{"compound": "AgMgCrF6", "space_group": "P-31c", "method": "HSE06", "high-frequency dielectric constant": 2.25, "refractive index (RI)": 1.50, "Δn": 0.021, "sub-bandgap reflectance": 0.040, "electronic polarizability [Å³ per formula unit]": 8.52}
{"compound": "La2OSeF2", "space_group": "R-3m", "system": "holes", "method": "r2SCAN with spin–orbit coupling", "maximum power factor divided by relaxation time at 600 K with a Seebeck coefficient magnitude of at least 100 μV/K [×10¹⁰ W/(m K² s)]": 13}
{"compound": "NaCl-type dysprosium antimonide", "system": "hole transport", "method": "HSE06", "Seebeck coefficient (1e+18 cm⁻³ doping, 300 K) [uV/K]": -4, "Seebeck coefficient (1e+19 cm⁻³ doping, 300 K) [uV/K]": -4, "Seebeck coefficient (1e+20 cm⁻³ doping, 300 K) [uV/K]": -4, "Seebeck coefficient (1e+21 cm⁻³ doping, 300 K) [uV/K]": 4}
{"compound": "WMoTeSe3", "space_group": "P-6m2", "system": "at 600 K", "method": "r2SCAN+rVV10", "κ_lat (a axis) [W m-1 K-1]": 20, "lattice thermal conductivity along the b axis [W m-1 K-1]": 20, "lattice part of the thermal conductivity along c [W m-1 K-1]": 0.70}
{"compound": "Ga4SnO7", "space_group": "Pmn21", "system": "holes", "method": "r2SCAN with spin–orbit coupling", "Seebeck coefficient (1e+18 cm⁻³ doping, 600 K) [uV/K]": 758, "Seebeck coefficient (1e+19 cm⁻³ doping, 600 K) [uV/K]": 560, "Seebeck coefficient (1e+20 cm⁻³ doping, 600 K) [uV/K]": 364, "Seebeck coefficient (1e+21 cm⁻³ doping, 600 K) [uV/K]": 177}
{"compound": "Bi8Se9", "space_group": "R-3m", "system": "temperature: 300 K", "method": "r2SCAN+rVV10", "heat-carrier mean free path (median) [nm]": 19, "v_median of heat-carrying phonons [km/s]": 1.3, "median phonon lifetime (heat-carrying modes) [ps]": 15}
{"compound": "NaTl3Cu4Te2O12", "space_group": "C2/m", "method": "r2SCAN and HSE06", "high-frequency dielectric constant": 4.54, "refractive index (RI)": 2.13, "Δn": 0.180, "sub-bandgap reflectance": 0.131, "electronic polarizability [Å³ per formula unit]": 39.9, "largest ω_LO among the polar modes [1/cm]": 712}
{"compound": "monoclinic cobalt diantimonide", "space_group": "P21/c", "system": "free carriers (electrons)", "method": "r2SCAN with spin–orbit coupling", "remark": "The undoped crystal's own electrons and holes change the coefficient by 10 μV/K or more up to 10²¹ per cm³ at 300 K, up to 10²¹ at 600 K and up to 10²¹ at 900 K, and the second set's often at heavier doping and lower temperature too. Those values, of which some even have their sign reversed, hang on the overlap, and on giving electrons and holes the same relaxation time. HSE06 gives these bands no gap", "maximum PF/τ at 300 K [×10¹⁰ W/(m K² s)]": 21, "maximum PF/τ at 600 K [×10¹⁰ W/(m K² s)]": 41, "maximum PF/τ at 900 K [×10¹⁰ W/(m K² s)]": 45}
{"compound": "O3-lithium chromium oxide", "method": "r2SCAN+U", "volume per atom [Å³ per atom]": 8.7, "measured": "volume 8.76 Å³/atom (diffraction)"}
{"compound": "RbBi2Br7", "space_group": "P-1", "method": "r2SCAN+rVV10", "remark": "without LO-TO splitting", "highest Γ-point phonon frequency [1/cm]": 198}
{"compound": "HfCuGe2", "space_group": "P4/nmm", "method": "r2SCAN", "phonon cutoff frequency [1/cm]": 253, "average phonon frequency ⟨ω⟩ [1/cm]": 155, "Debye temperature from the mean phonon frequency [K]": 298, "largest phonon band gap [1/cm]": 0, "vibrational zero-point energy [meV/atom]": 28.9, "specific isochoric heat capacity c_v at T = 298 K [kJ/(kg K)]": 0.245}
{"compound": "Lu4Zr3O12", "space_group": "P1", "method": "r2SCAN", "powder d_eff [pm/V]": 0.80, "maximum SHG coefficient d for parallel pump and harmonic polarizations [pm/V]": 1.30, "Miller's delta [pm/V]": 0.022}
{"compound": "NiRuSbO6", "space_group": "P-31c", "system": "at 300 K", "method": "r2SCAN+U", "lattice thermal conductivity κ_L [W m-1 K-1]": 11, "isotope-pure lattice thermal conductivity (LTC) [W m-1 K-1]": 11, "lattice contribution to the thermal conductivity with 100 nm grains [W m-1 K-1]": 6.4, "thermal diffusivity of the lattice [mm²/s]": 4.0, "C_V per unit volume [MJ/(m³ K)]": 2.75, "anharmonic phonon linewidth as a percentage of phonon frequency (weighted by heat capacity)": 1.1}
{"compound": "1T-platinum diselenide", "method": "r2SCAN+rVV10", "r.m.s. amplitude of thermal vibration of Pt along the c-axis at T = 298 K [angstrom]": 0.092, "r.m.s. amplitude of thermal vibration of Pt transverse to the c-axis at T = 298 K [angstrom]": 0.061, "r.m.s. amplitude of thermal vibration of Se along the c-axis at T = 298 K [angstrom]": 0.091, "r.m.s. amplitude of thermal vibration of Se transverse to the c-axis at T = 298 K [angstrom]": 0.075}
{"compound": "CaSn(BO3)2", "space_group": "R-3", "system": "free carriers (electrons)", "method": "r2SCAN with spin–orbit coupling", "Seebeck coefficient (1e+18 cm⁻³ doping, 600 K) [uV/K]": -548, "Seebeck coefficient (1e+19 cm⁻³ doping, 600 K) [uV/K]": -352, "Seebeck coefficient (1e+20 cm⁻³ doping, 600 K) [uV/K]": -169, "Seebeck coefficient (1e+21 cm⁻³ doping, 600 K) [uV/K]": -58}
{"compound": "Hg3BeS4", "space_group": "I-42m", "system": "free carriers (electrons)", "method": "HSE06 with spin–orbit coupling", "Seebeck coefficient (1e+18 cm⁻³ doping, 300 K) [uV/K]": -246, "Seebeck coefficient (1e+19 cm⁻³ doping, 300 K) [uV/K]": -90, "Seebeck coefficient (1e+20 cm⁻³ doping, 300 K) [uV/K]": -25}
{"compound": "ZnIn2Se2S2", "space_group": "C2", "method": "r2SCAN+rVV10", "remark": "without LO-TO splitting", "highest Γ-point phonon frequency [1/cm]": 316}
{"compound": "kotulskite (palladium monotelluride)", "space_group": "P63/mmc", "method": "r2SCAN", "thermal pressure slope ∂P_th/∂T along a at 300 K [MPa/K]": 4.6, "thermal pressure coefficient along the b axis at 300 K [MPa/K]": 4.6, "compressive thermal stress along c per unit temperature rise in a fixed cell at 300 K [MPa/K]": 4.6}
{"compound": "BaZnAs2O7", "space_group": "P21/c", "system": "free carriers (electrons)", "method": "HSE06 with spin–orbit coupling", "Seebeck coefficient (1e+18 cm⁻³ doping, 300 K) [uV/K]": -388, "Seebeck coefficient (1e+19 cm⁻³ doping, 300 K) [uV/K]": -198, "Seebeck coefficient (1e+20 cm⁻³ doping, 300 K) [uV/K]": -62}
{"compound": "Cu6MgO8", "space_group": "Fm-3m", "method": "r2SCAN", "remark": "without LO-TO splitting", "highest Γ-point phonon frequency [1/cm]": 620}
{"compound": "stannite CuZn2InS4", "space_group": "I-42m", "system": "hole transport", "method": "r2SCAN with spin–orbit coupling", "remark": "The undoped crystal's own electrons and holes change the coefficient by 10 μV/K or more up to 10¹⁸ per cm³ at 900 K, and the second set's often at heavier doping and lower temperature too. Those values hang on the gap, and on giving electrons and holes the same relaxation time. r2SCAN usually makes a gap too narrow. HSE06 gives these bands a gap of 2.04 eV", "maximum power factor divided by relaxation time at 300 K with a Seebeck coefficient magnitude of at least 100 μV/K [×10¹⁰ W/(m K² s)]": 19}
{"compound": "Ca6Se5", "space_group": "C2/m", "system": "temperature: 600 K", "method": "r2SCAN+rVV10", "cubic anharmonic force as a percentage of the harmonic force at classical thermal displacements": 27, "100 × τ_4ph⁻¹/τ_total⁻¹ for heat-carrying modes": 13}
{"compound": "SrCaZnN2", "space_group": "I4mm", "system": "holes", "method": "r2SCAN with spin–orbit coupling", "remark": "The undoped crystal's own electrons and holes change the coefficient by 10 μV/K or more up to 10¹⁸ per cm³ at 900 K, and the second set's often at heavier doping and lower temperature too. Those values hang on the gap, and on giving electrons and holes the same relaxation time. r2SCAN usually makes a gap too narrow. HSE06 gives these bands a gap of 1.68 eV", "Seebeck coefficient (1e+18 cm⁻³ doping, 900 K) [uV/K]": 580, "Seebeck coefficient (1e+19 cm⁻³ doping, 900 K) [uV/K]": 543, "Seebeck coefficient (1e+20 cm⁻³ doping, 900 K) [uV/K]": 347, "Seebeck coefficient (1e+21 cm⁻³ doping, 900 K) [uV/K]": 156}
{"compound": "Sr2BiInS5", "space_group": "Cmc21", "method": "r2SCAN+rVV10 and r2SCAN", "maximum TSM electromechanical coupling k² [%]": 2.7, "largest effective e_31 of a substrate-clamped film [C m⁻²]": 0.49, "max. energy harvesting FoM [GPa]": 0.93}